Formula  Symmetry  Case  Method  Remark  Result  experiment
CsSbCl6  R-3  -  hybrid DFT (HSE06)  -  calculated smallest valence-to-conduction band gap at the same k-point 3.471 eV  -
10H-ZnS  P6_3mc  -  DFT (r2SCAN)  -  volume per atom 20 Å³/atom  volume 19.76 Å³/atom (10-layer polytype, diffraction)
Sc2GeSe  R-3m  -  hybrid DFT (HSE06)  -  formation energy per atom -1.4 eV per atom  -
LiFeBr4  Cmmm  -  hybrid DFT (HSE06)  -  total magnetic moment per atom 0.0 μ_B/atom  -
SnGeP2  I-42d  -  PET-OMAD-S (machine-learned potential)  -  formation energy per atom 0.1 eV per atom  -
YPdAs  P-6m2  -  DFT-PBEsol  -  K0 112 GPa  -
La2AgCu3  Pmm2  -  PET-OMat-S (machine-learned potential)  -  formation energy per atom -0.2 eV per atom  -
Zr8SiGe3  P422  -  DFT (r2SCAN)  -  ρ 6.791 g cm⁻³; mean nearest-neighbor separation 2.787 Å; lattice parameter along the a axis 6.664 Å; cell length c 5.372 Å; average distance between Si and its 10 nearest neighbours 2.807 Å; average distance between Ge and its 10 nearest neighbours 2.823 Å  -
W3P  Pm-3n  -  r2SCAN+SOC  -  density of states within about 0.2 eV of the Fermi energy 0.507 states/eV per atom  -
AlGaS2  Cm  -  HSE06+D3(BJ)  without LO-TO splitting  highest-frequency Γ mode without LO–TO splitting 491 cm-1  -
CuAg  P-6m2  -  TPSS  -  density of states within about 0.2 eV of the Fermi energy 0.307 states/eV per atom; average Fermi velocity 11.18 10⁵ m/s  -
VPdNi  P-6m2  -  DFT-PBEsol  -  volume per atom 13 Å³/atom  -
GaAl2N3  P6_3mc  +1% biaxial strain in the (0001) plane, other dimensions held  HSE06+BSE  -  BSE refractive index at 589 nm 2.284  GaAl2N3 (alloy, P63mc): refractive index 2.174 (film, in the basal plane, prism coupling at 632.8 nm)
Cu3AuZn4  P4/mmm  -  r2SCAN+SOC  -  density of states within about 0.2 eV of the Fermi energy 0.242 states/eV per atom  -
CsLaMo2O8  P-3m1  -  DFT (r2SCAN)  -  low-frequency dielectric constant 7  -
VMoSi4  C2/m  -  DFT-PBEsol  -  Debye temperature from elastic constants 752.6 K  -